Calculated properties

## ZrAuCu4 (space group P6/mmm, #191)
r²SCAN results
remark: without LO-TO splitting
highest Γ-point phonon frequency: 231 cm^-1

## MoCuAl (space group Imma, #74)
BEEF-vdW results
computed band gap: 0.00 eV

## LiBa2RuO6 (space group Fm-3m, #225)
SOGGA results
density of states within about 0.2 eV of the Fermi energy: 0.529 states/eV per atom
arithmetic mean of the Voigt and Reuss shear moduli: 52.33 GPa
isotropic Young's modulus in the Voigt–Reuss–Hill (VRH) scheme: 133.6 GPa
C11: 150.9 GPa
C12: 74.19 GPa
C44: 64.41 GPa

## V6PtIn (space group Pm-3)
LDA results
average volume per atom: 13.6 Å³/atom

## Ru3Al (space group Fm-3m, #225), with the lattice vectors of Fe3Al
r²SCAN results
density of states within about 0.2 eV of the Fermi energy: 0.995 states/eV per atom
avg. Fermi velocity v_F: 2.176 10⁵ m/s

## CsRbCaFI3 (space group Imm2, #44)
r²SCAN results
lowest ω_opt(Γ) (< 0 if imaginary): 25.50 cm^-1
relative permittivity ε_r (electronic contribution, averaged over directions): 2.920
static refractive index n(0) averaged over directions: 1.709

## Li2TlBiO4 (space group I-42m, #121)
MACE-MPA-0 (machine-learned potential) results
remark: without LO-TO splitting
highest Γ-point phonon frequency: 450 cm^-1

## MgNiO2 (space group Pmmm), -4.5% uniaxial strain along [001]
AM05 results
largest on-site spin moment: 1.146 μ_B
energy difference ΔE with respect to the unstrained lattice: 21.75 meV/atom
σ (uniaxial, tension positive): -18.09 GPa

## Ag2RuBr6 (space group R-3, #148)
r²SCAN+rVV10 results
average volume per atom: 26.0 Å³/atom

## Cu3SbS4 (space group P-43m, #215)
optB88-vdW results
average volume per atom: 20.5 Å³/atom
expt.: Cu3SbS4 (I-42m): volume = 19.55 Å³/atom (diffraction)

## AgCuHgGeTe4 (space group I-4)
LDA results
remark: without LO-TO splitting
highest Γ-point phonon frequency: 217 cm^-1

## Al3NPAs (space group P3m1, #156), under 8 GPa pressure
TPSS results
average volume per atom: 16.5 Å³/atom

## SnZnHg4Se4Te2 (space group Cm, #8), under 4 GPa pressure
PBE0 results
computed band gap: 1.13 eV

## ZrTiSn2C4 (space group P3m1, #156)
HSE06 results
average volume per atom: 15.3 Å³/atom

## 1T-HfS2 (space group P-3m1, #164), under 4 GPa pressure
HSE06+D3 results
relative volume change: -10.34 %

## chalcopyrite CuAlSe2 (space group I-42d), +2% biaxial strain in the (100) plane, other dimensions held
HSE06 results
computed minimum vertical band gap: 2.109 eV
expt.: unstrained CuAlSe2 (I-42d): band gap = 2.61 eV (diffuse reflectance)

## rock-salt NaCl (space group Fm-3m), +2.4% biaxial strain in the (110) plane, other dimensions held
DD-RSH-CAM results
computed minimum vertical band gap: 8.553 eV
expt.: unstrained NaCl (Fm-3m): band gap = 9.0 eV

## Zr2NbAu (space group P4/mmm, #123)
PET-MAD-S 1.6 (machine-learned potential) results
K_0: 111 GPa

## NiPtCl6 (space group R-3, #148)
PBEsol+DMFT results
computed band gap: 1.79 eV

## ZrGeSb (space group P4/nmm, #129), -1% uniaxial deformation along [001]
r²SCAN results
unit-cell edge length a: 3.833 Å
c: 8.609 Å
ρ: 7.501 g cm⁻³
mean nearest-neighbour (NN) spacing: 2.850 Å
minimum first-shell distance around Ge: 2.710 Å
longest Ge–neighbour distance in the first coordination sphere: 2.881 Å

## BaScGeF (space group P4/nmm, #129), ε_biax = +2% in the (110) plane
GGA-PBEsol results
average volume per atom: 25.1 Å³/atom

## MgSnF6 (space group Fm-3m, #225), under 4 GPa pressure
GLLB-SC results
computed minimum vertical band gap: 9.972 eV

## Cd4Hg3S6Se (space group R3m, #160)
PET-MAD-S 1.6+D3(BJ) (machine-learned potential) results
average volume per atom: 25.8 Å³/atom

## Ra3Sr2CaSe3Te3 (space group Cm)
HSE06 results
computed band gap: 2.55 eV

## BaGa2 (space group Fd-3m, #227)
PBEsol+D3(BJ) results
ΔH_f: -0.50 eV per atom

## cubic BP, shear strain of +3% between the [110] and [001] directions
HSE06 results
computed band gap: 1.76 eV
expt.: unstrained BP (adamantine, F-43m): band gap = 2.0 eV (300 K)

## hexagonal diamond Si (space group P63/mmc, #194), ε_biax = +2% in the (11-20) plane
spline MEAM (force field) results
lowest ω_opt(Γ) (< 0 if imaginary): 146.3 cm^-1

## TaTiGe (space group P-62m, #189)
MACE-MPA-0 (machine-learned potential) results
K_0: 195 GPa

## ZnCd4S2Se3 (space group R3m, #160)
r²SCAN results
average volume per atom: 26.2 Å³/atom

## Ni3Sn-type Ni3In
GGA-PBEsol results
remark: without LO-TO splitting
highest Γ-point phonon frequency: 272 cm^-1

## InGaAlAs3 (space group Cc, #9)
r²SCAN results
ρ: 4.921 g cm⁻³
mean nearest-neighbour (NN) spacing: 2.481 Å
unit-cell edge length a: 7.116 Å
unit cell dimension b: 12.34 Å
c: 7.112 Å
β angle of the conventional unit cell: 109.4 degrees

## Ba2NF (space group R-3m, #166), under 6 GPa pressure
DD-RSH-CAM results
computed minimum vertical band gap: 2.324 eV